Calculated properties

| crystal | space group | system | experiment | theory | calculated band gap [eV] |
|---|---|---|---|---|---|
| TiRhPtAu | I-4m2 | (100) surface plane, 11.9 Å slab | - | vdW-DF3-opt1 | 0.0 |
| Ru2PtCuAl2 | Cmmm | (100) surface, 8.3 Å film | - | mBEEF | 0.0 |
| CeCu2Si2 | I4/mmm | (100) surface plane, 4.0 Å slab | bulk CeCu2Si2 (I4/mmm): band gap = 0 eV (a metal, no gap) | r2SCAN+D4 | 0.0 |
| Ba2Cd2SeS3O16 | P1 | - | - | HSE06 | 5.8 |
| TaNbW6 | Imm2 | (100) surface plane, 7.9 Å slab | - | HSE12s | 0.0 |
| Ga3AlAs3Sb | R3m | (11-20) surface, 10.2 Å film | - | PBEsol+D3(BJ) | 0.6 |
| magnesium metasilicate post-perovskite | Cmcm | - | MgSiO3 (enstatite, Pbca): band gap = 8.8 eV (300 K, normal-incidence specular reflectance) | r2SCAN | 6.0 |
| BaCa2Zn2Ga2 | R-3m | - | - | BEEF-vdW | 0.0 |
| Pb3SnSe2Te2 | Cm | (010) surface plane, 11.0 Å slab | - | HISS | 1.0 |
| Rb2LiRhBr6 | P-3m1 | (10-10) surface plane, 18.9 Å slab | - | HSE12s+SOC | 3.2 |
| orthorhombic CaVO3 | - | - | - | HISS | 0.0 |
| ScV2Ga4 | I4/mmm | (101) surface plane, 4.0 Å slab | - | r2SCAN | 0.0 |
| Sc5SnBi4 | I4/m | (001) surface plane, 8.9 Å slab | - | HISS | 0.0 |
| ZrPdGe | Pnma | - | - | HSE12+SOC | 0.0 |
| Be3N2 | P63/mmc | (10-10) surface, 9.8 Å film | Be3N2 (Ia-3): band gap = 3.8 eV (film, ellipsometry) | BLYP | 2.8 |
| BaGeAs2 | I-42d | (110) surface plane, 13.2 Å slab | - | HSE06 | 1.2 |